Computed values

Crystal, Space group, System, experimental value, Functional, Remark, Result
GaTlSe2, I4/mcm, -, -, SevenNet-l3i5 (machine-learned potential), -, E_form -0.57 eV/atom
GeSb2Se2Te2, R3m, "neutral Te vacancy (3-fold site), 28-atom cell", -, rev-vdW-DF2, -, mean radial displacement of the defect's first coordination shell (positive outward) 0.203 Å; maximum host-atom displacement 0.297 Å
AlGaSc2N4, R3m, "neutral N vacancy (next to 6 Sc), 32-atom cell, from the pure elements", -, DFT-PBE, -, formation energy E_f 3.99 eV
Zr2TiHfBa4O12, I4/mmm, -, -, DFT-r2SCAN, doubtful, harmonic average of the effective mass of holes over crystal directions 1.260 mₑ
CrWN2(110), I4mm, 5.9 Å film, -, DFT-PBE, doubtful, avg. NN distance rNN 1.937 Å; vertical distance between the film's topmost and bottommost nuclei 4.332 Å; closest atom–atom distance 1.800 Å
alpha-MoGe2, -, "neutral Ge vacancy (8-fold site), 24-atom cell, Mo-rich", -, DFT-PBE, -, formation energy E_f 2.20 eV
InN(10-10), -, 9.1 Å film, InN (P63mc): electron affinity = 5.8 eV, DFT (LDA), -, EA 5.05 eV
Al2CuAg2(001), C2/m, 13.9 Å film, -, DFT-PBE, -, workfunction 4.06 eV
MnFe2Si, Fm-3m, -, "saturation moment per atom = 0.4625 μB (2 K, spontaneous magnetization)", DFT-PBEsol, -, net magnetization 0.75 μB per atom
Al5CuNiPt2(11-20), P3m1, 8.1 Å film, -, DFT-PBE, doubtful: it includes the strain energy of another functional's geometry, surface formation energy 1.40 J/m2
ZnMgTe2(11-20), R3m, 4.4 Å film, -, HSE06@PBE, -, computed smallest direct gap 3.401 eV
Sc3AlN4, C2/m, "(010) surface, 7.7 Å film", -, BLYP, -, ionization potential 2.89 eV
SnSi5C3Ge3, P1, "substitutional P impurity at the Ge site (site 1 of 3), 1 in 6", -, DFT-PBEsol, -, DOS near EF (about ±0.4 eV) 0.146 states/eV per atom
ZnCd3Te2Se2, Amm2, -, -, DFT-PBEsol, -, harmonic average of the effective mass of holes over crystal directions 0.124 mₑ; enthalpy of mixing ΔH_mix from the Amm2 end members Cd3ZnTe4 and Cd3ZnSe4 16.21 meV/atom
Zr3GeO8, P2/m, -, -, rigid-ion Morse (force field), -, bulk modulus K 267 GPa
Nb2Hf3C5, R-3m, "substitutional Sc impurity at the Hf site (site 1 of 2), 11.1% Sc", -, DFT-r2SCAN, -, cell length a 3.230 Å; unit cell dimension c 39.65 Å; average distance from the dopant site to its 6 nearest neighbors 2.322 Å; volumetric strain based on volume per atom -0.042 %